{"formula": "Ta4GaB (101)", "sg": "P4/mcc", "case": "d_slab = 9.6 Å", "xc": "HSE06", "density of states within about 0.2 eV of the Fermi energy [states/eV per atom]": 0.508}
{"formula": "BaSn2Ge2 (100)", "sg": "I4/mmm", "case": "d_slab = 4.9 Å", "xc": "r2SCAN", "mean distance to the closest neighbouring atom [Å]": 2.960, "film thickness measured between the outermost atomic centers [Å]": 2.459, "minimum interatomic distance [Å]": 2.719}
{"formula": "ScAgZn2", "sg": "F-43m", "case": "(110) surface, 4.5 Å film", "xc": "PBEsol", "remark": "doubtful", "density of states within about 0.2 eV of the Fermi energy [states/eV per atom]": 0.572}
{"formula": "ZrS3", "sg": "P21/m", "case": "point defect Rh_Zr, substituted fraction x = 1/8", "xc": "HSE06", "calculated largest gap near EF [eV]": 1.234, "calculated occupied-unoccupied gap [eV]": 0.151, "total spin magnetic moment of the cell [μ_B]": 1, "highest spin moment of any atom [μ_B]": 0.113, "observed": "undoped ZrS3 (monoclinic, P21/m): optical gap 2.17 eV (single crystal, optical transmission)"}
{"formula": "Sn4GeTe5", "sg": "R-3m", "case": "(11-20) surface, 6.6 Å film", "xc": "mBEEF", "remark": "doubtful: the cells may differ in a second way, such as a distortion that only some of them made, so their differences needn't come from the stated change", "calculated min. direct gap [eV]": 0.230}
{"formula": "KRbAl2As2O", "sg": "P-1", "xc": "r2SCAN", "conduction-band effective mass [m_e]": 0.34}
{"formula": "ZnCd3Hg6S4Te6", "sg": "Pm", "xc": "r2SCAN", "ρ [g/cm^3]": 6.766, "mean distance to the closest neighbouring atom [Å]": 2.644, "a [Å]": 7.679, "b lattice parameter [Å]": 4.428, "c-axis length [Å]": 18.23, "lattice angle β of the conventional cell [deg]": 98.13}
{"formula": "PbAl2TiO6", "sg": "C2/c", "case": "neutral point defect H_i, 40-site supercell, all Δμ = 0 relative to the elemental phases", "xc": "SevenNet-l3i5+D3(BJ) (machine-learned potential)", "ΔEf [eV]": 0.48}
{"formula": "PdAuIn2", "sg": "P4/mmm", "xc": "LDA", "density of states within about 0.2 eV of the Fermi energy [states/eV per atom]": 0.264, "mean carrier speed at the Fermi energy [10⁵ m/s]": 9.580}
{"formula": "SrIrIn2 (001)", "sg": "Cmcm", "case": "d_slab = 16.1 Å", "xc": "LDA", "remark": "doubtful: it includes the strain energy of another functional's geometry", "surface energy σ [J/m²]": 1.19}
{"formula": "Hf2Nb2SeS3Te4", "sg": "P1", "xc": "r2SCAN+D3(BJ)", "remark": "doubtful: the average over energy may be far from the value at the Fermi level itself, and can even change the other way", "density of states within about 0.4 eV of the Fermi energy [states/eV per atom]": 0.465}
{"formula": "CsNiI3", "sg": "P63/mmc", "xc": "HSEsol", "remark": "not the ground state", "calculated bandgap energy [eV]": 2.34, "observed": "optical gap 1.47 eV (powder, diffuse reflectance)"}
{"formula": "Sr2NiH5 (100)", "sg": "I4mm", "case": "d_slab = 7.8 Å", "xc": "r2SCAN+rVV10", "WF [eV]": 2.44}
{"formula": "GeSi3", "sg": "Pmm2", "case": "neutral point defect V_Si (next to 2 Ge and 2 Si), cell size N_atoms = 32", "xc": "r2SCAN", "remark": "doubtful: the moment doesn't fit the electron count, so bands are partly filled on this k-mesh", "total spin magnetic moment of the cell [μ_B]": 0.812, "highest spin moment of any atom [μ_B]": 0.196}
{"formula": "CaAlSiN3", "sg": "P21", "case": "neutral O interstitial, 36-atom cell", "xc": "evGW0@PBEsol", "calculated largest gap near EF [eV]": 5.684, "calculated occupied-unoccupied gap [eV]": 5.684, "observed": "undoped CaAlSiN3 (alloy, Cmc21): band gap 5.0 eV"}
{"formula": "MAX-phase Mo2GaC", "case": "point defect Ag_Mo, 25% Ag doping", "xc": "HSE06", "density of states within about 0.4 eV of the Fermi energy [states/eV per atom]": 0.433}
{"formula": "Pb3SSeTe (100)", "sg": "C2/m", "case": "d_slab = 6.5 Å", "xc": "HISS", "E_vac − E_VBM [eV]": 4.65}
{"formula": "CrTaC2 (110)", "sg": "P4/mmm", "case": "d_slab = 4.3 Å", "xc": "PBEsol", "WF [eV]": 3.89}
{"formula": "Fe3Sn", "sg": "Fm-3m", "xc": "PBEsol+DMFT", "maximum long-time d-shell magnetic moment in the paramagnetic phase [μ_B]": 2.423, "maximum equal-time d-shell moment [μ_B]": 2.656}
{"formula": "Ca2AuGa", "sg": "Fm-3m", "case": "Si substituting for Ga, 1 in 8", "xc": "r2SCAN", "density of states within about 0.4 eV of the Fermi energy [states/eV per atom]": 0.545}
{"formula": "Cu2Co8Ni", "sg": "C2/m", "xc": "HSE06", "remark": "doubtful: the cell isn't fully relaxed", "E_form [eV per atom]": -0.10}
{"formula": "MnSn", "sg": "P6/mmm", "xc": "r2SCAN", "E_form [eV per atom]": -0.03}
{"formula": "Cu2ZnSiS4", "sg": "Pmn21", "case": "Ta substituting for Cu, 12.5% Ta", "xc": "LDA", "remark": "doubtful: the moment doesn't fit the electron count, so bands are partly filled on this k-mesh", "total spin magnetic moment of the cell [μ_B]": 1.366, "highest spin moment of any atom [μ_B]": 0.587}
{"formula": "Ti3Nb2Al2C3", "sg": "R-3m", "case": "neutral point defect V_Nb, 40-site supercell, all Δμ = 0 relative to the elemental phases", "xc": "r2SCAN+SOC", "remark": "doubtful: it includes the strain energy of another functional's geometry", "ΔEf [eV]": 4.77}
{"formula": "HfIr2Zn", "sg": "Fm-3m", "case": "(110) surface, 6.6 Å film", "xc": "r2SCAN", "surface energy σ [J/m²]": 2.25}
{"formula": "V9W2", "sg": "C2/m", "xc": "r2SCAN", "ρ [g/cm^3]": 9.057, "mean distance to the closest neighbouring atom [Å]": 2.569, "a [Å]": 12.47, "b lattice parameter [Å]": 4.286, "c-axis length [Å]": 6.552, "lattice angle β of the conventional cell [deg]": 120.1}
{"formula": "Ba2Sr2Zn", "case": "(001) film, about 13 Å thick (on the ordered crystal's own axes), with Eu for the outermost Sr", "xc": "PBEsol", "net spin moment [Bohr magnetons per atom]": 3.04}
{"formula": "HgZn3S3Te (11-20)", "sg": "P3m1", "case": "d_slab = 4.0 Å", "xc": "LDA", "remark": "doubtful: it includes the strain energy of another functional's geometry", "surface energy σ [J/m²]": 0.30}
{"formula": "Cu3InSe4", "sg": "I-42m", "xc": "SevenNet-0 (machine-learned potential)", "E_form [eV per atom]": -0.29}
{"formula": "YSc2S3", "sg": "P-3m1", "case": "(10-10) surface, 6.4 Å film", "xc": "HSEsol+SOC", "density of states within about 0.2 eV of the Fermi energy [states/eV per atom]": 0.569}
{"formula": "MgLa2 (110)", "sg": "P4/mmm", "case": "d_slab = 10.6 Å", "xc": "HSE06", "calculated bandgap energy [eV]": 0.00}
{"formula": "LaPdMnGe2", "sg": "I-4m2", "case": "neutral point defect Pd_Ge, 25-site supercell, all Δμ = 0 relative to the elemental phases", "xc": "MACE-MPA-0 (machine-learned potential)", "ΔEf [eV]": 0.71}